First-principles data

Compound	Space group	Case	measured	Method	Remark	Calculated band gap [eV]
SiSn	R3m, rhombohedral	-	-	DFT-PBE	-	0.29
zirconium hafnium nitride Zr4Hf3N7	C2/m, monoclinic	+2% (001) biaxial strain	-	r2SCAN+rVV10	-	0.00
TiPdGe	P-62m	-3% uniaxial strain along [11-20], other dimensions held	-	DFT-PBEsol	-	0.00
proustite (Ag3AsS3)	-	-	optical gap = 2.01 eV (with the transitions taken as indirect, at an unstated temperature, from a Tauc plot)	HSE06@PBE	-	1.88
Y4O4SeTe	C2/m, monoclinic	lattice parameters set to Sb4O4SeTe values	-	PBE+D3(BJ)	-	1.38
Ag4PdNiSn2 intermetallic	P-4m2, tetragonal	+4.5% shear, axes [001] and [110]	-	SCAN	-	0.00
magnesium iodide MgI2	P4/mmm, tetragonal	-	-	DFT (LDA)	-	0.00
Pb5S2Se3	R-3m, rhombohedral	-	-	DFT-PBE	-	0.44
anti-Ruddlesden-Popper Ca4Sb2O	-	-	-	DFT-HSE06	-	1.62
3R-WS2	R3m	-	optical gap = 2.07 eV (3R)	DFT (LDA)	-	0.83
GeSe	-	sheet, -1.6% uniaxial strain in its plane, at right angles to a shortest lattice vector	-	DFT-PBEsol	-	2.12
sodium copper niobium oxide NaCuNb2O6	R3, rhombohedral	-	-	HSEsol	-	2.03
copper aluminum gallium oxide Cu4AlGa3O8	P-3m1, trigonal	-	-	DFT-PBEsol	-	1.11
Ag2Ba2CTe	P-6m2, hexagonal	lattice parameters set to Ba2Ag2CSe values	-	DFT-PBEsol	doubtful: the gap is so narrow that the bands may be crossed or inverted	0.05
tin germanide SnGe	I-4m2, tetragonal	+1% [110] uniaxial strain	-	DFT-r2SCAN	-	0.00
Sn3SiO8	Cmmm, orthorhombic	under uniaxial strain of +3% in the [001] direction, other dimensions fixed	-	GLLB-SC	-	2.49